First-principles data

Formula	Symmetry	System	measured	Theory	Remark	Result
Ti3Al3Si2C4	#156	-	-	PBE	-	density of states within about 0.4 eV of the Fermi energy 0.225 states/eV per atom
RuRhAl2	#123	-	-	LDA	doubtful: the average over energy may be far from the value at the Fermi level itself, and can even change the other way	density of states within about 0.4 eV of the Fermi energy 0.497 states/eV per atom
AuAlGa	#216	-	-	PBEsol+D3(BJ)	-	density of states within about 0.2 eV of the Fermi energy 0.290 states/eV per atom; mean Fermi speed 11.59 10⁵ m/s
HfZr3O8	#38	Va_O^{0} center (site 3 of 6), 24-atom supercell, elemental reference states	-	MACE-MPA-0 (machine-learned potential)	-	formation enthalpy 5.73 eV
B1 lead monoselenide	-	-	volume 28.71 Å³/atom (diffraction)	MACE-MPA-0 (machine-learned potential)	-	average volume per atom 30.2 Å^3/atom
In3GaTe2Se2	#8	two-dimensional structure, 2-layer	-	PBE+D3(BJ)	-	mean nearest-neighbor separation 2.654 Å; separation of the outermost nuclei along the surface normal 14.14 Å; mean interlayer d-spacing 8.512 Å
Ba2PbTiO6	#8	Va_Ba^{0} center, 30-atom simulation cell	-	PBE	doubtful	net spin magnetic moment per cell 1.993 μ_B
TiSn2Se6	#12	two-dimensional structure, 1-layer slab	-	PBE+D3(BJ)	-	density of states within about 0.2 eV of the Fermi energy 0.245 states/eV per atom